Calculated properties

revPBE run on SnSb2S2Te2, free-standing 2D crystal (remark: doubtful) finished: EA = 4.14 eV
GW (G0W0@LDA) run on Zn3SeTe2 (P3m1, trigonal) finished: computed band gap = 1.38 eV
PET-OMat-S+D3(BJ) (machine-learned potential) run on VCl2 (C2/m, monoclinic), under biaxial strain of -2% in the (001) plane (remark: doubtful: it relaxed to a cell whose proportions differ from the given one's by over 8%) finished: E_strain = 4.389 meV/atom, ⟨σ∥⟩ (tension positive) = -1.861 GPa
DFT (PBEsol) run on NbCo2Pt (P4/mmm, tetragonal), uniaxial [110] strain of -1% finished: V/N = 12.8 Å³/atom
vdW-DF-C09 run on SrAl2ZrO6 (R32, rhombohedral) finished: electron effective mass = 1.42 mₑ
vdW-DF-cx run on Ni3Cu3Sn2 (Amm2, orthorhombic) finished: density of states within about 0.2 eV of the Fermi energy = 0.551 states/eV per atom
rSCAN run on GaAl3Sb4 (Pmm2, orthorhombic) (remark: doubtful: it includes the strain energy of another functional's geometry) finished: E_f = 0.08 eV per atom
DFT (PBEsol) run on wurtzite LiF (remark: without LO-TO splitting) finished: maximum zone-center phonon frequency (no LO-TO splitting) = 531 1/cm [lab value: LiF (Fm-3m): highest zone-centre phonon = 305.2 cm⁻¹]
SevenNet-0 (machine-learned potential) run on SrCaRu2O6 (I-42m, tetragonal) finished: V/N = 12.2 Å³/atom
HSE06@PBE run on B2AsSb (R3m, rhombohedral) finished: computed band gap = 1.27 eV
DFT-LDA run on LaLuO3 (Pnma, orthorhombic), uniaxial [001] strain of +3% finished: computed minimum direct band gap = 4.000 eV [lab value: unstrained LaLuO3 (perovskite, Pnma): optical gap = 5.6 eV]
DFT (PBEsol) run on LaSc3O6 (P3m1) finished: harmonic average of the effective mass of holes over crystal directions = 1.398 mₑ
DFT (PBE) run on TaVSi (Pnma, orthorhombic) finished: V/N = 14.7 Å³/atom
PBE+D3(BJ) run on MoReS3Te (P3m1), -1% biaxial strain in the (0001) plane finished: V/N = 18.2 Å³/atom
DFT-LDA run on K2ZrO3 (Pnma, orthorhombic) finished: electron effective mass = 0.52 mₑ
DFT (PBE) run on Mn2ZnTe3 (P-3m1, trigonal), uniaxial [0001] strain of -1.5% finished: density of states within about 0.2 eV of the Fermi energy = 0.458 states/eV per atom, spin polarisation of the electronic states near the Fermi level = 8.83 %, largest on-site spin moment = 4.165 μ_B
HSE06 hybrid DFT run on Ga2SeS, free-standing 2D crystal (remark: doubtful) finished: E_vac − E_VBM = 6.69 eV
PBE+D3(BJ) run on AuBr (P42/ncm), +2.4% biaxial strain in the (001) plane, other dimensions held finished: electron effective mass = 0.74 mₑ
PET-OMat-S (machine-learned potential) run on ScAlP2 (R3m) finished: V/N = 23.5 Å³/atom
CHGNet 0.3.0 (machine-learned potential) run on Ga4Al3PAs6 (R3m, rhombohedral), under 3 GPa finished: V/N = 22.0 Å³/atom
optB86b-vdW run on Hf4PtS2Se8 (P3m1, trigonal) (remark: doubtful: it includes the strain energy of another functional's geometry) finished: E_f = -1.23 eV per atom
DFT (PBE) run on Ga4AlAs3Sb2 (Cm, monoclinic), under biaxial strain of -1.6% in the (001) plane finished: maximum distance from Al to its first-shell neighbors = 2.676 Å, relative change in the (001) interplanar spacing = 1.139 %
LDA (VWN) run on TaVW2 (Pmmm) finished: density of states within about 0.2 eV of the Fermi energy = 0.894 states/eV per atom, average Fermi velocity = 5.050 10⁵ m/s
PET-OMat-S (machine-learned potential) run on ZrWB4 (P-6m2, hexagonal) finished: V/N = 10.1 Å³/atom
DFT (PBEsol) run on MgZn7O8 (Pm, monoclinic) finished: lattice constant a = 5.575 Å, cell length b = 3.230 Å, lattice constant c = 10.69 Å, crystal density = 5.345 g cm⁻³, mean nearest-neighbour distance = 1.971 Å, lattice angle β of the conventional cell = 100.2 °
DFT (PBEsol) run on Al5BN3Sb3 (Cm, monoclinic), under 3 GPa finished: V/N = 15.7 Å³/atom
DFT (PBE) run on Ti2TaHfSi4 (Pmmm, orthorhombic) finished: density of states within about 0.2 eV of the Fermi energy = 0.543 states/eV per atom
DFT (PBE) run on YTaO4 (P-4m2, tetragonal) (remark: doubtful) finished: electron effective mass = 0.69 mₑ
r2SCAN meta-GGA run on K4HBr3 (P4/mmm, tetragonal) (remark: doubtful: it includes the strain energy of another functional's geometry) finished: E_f = -1.61 eV per atom
PBEsol+D3(BJ)+U run on Mg3Cu2O5 (Immm, orthorhombic) finished: density of states within about 0.2 eV of the Fermi energy = 0.465 states/eV per atom, spin polarisation of the electronic states near the Fermi level = -100 %, largest on-site spin moment = 0.556 μ_B
DFT (PBE) run on Pb2Hg2SeTe3 (Cm, monoclinic), uniaxial [010] strain of -1.2% finished: E_strain = 0.526 meV/atom, uniaxial stress (+ tensile, − compressive) = -0.383 GPa
MACE-MPA-0 (machine-learned potential) run on Fe2CoNi (P3m1, trigonal) (remark: without LO-TO splitting) finished: maximum zone-center phonon frequency (no LO-TO splitting) = 231 1/cm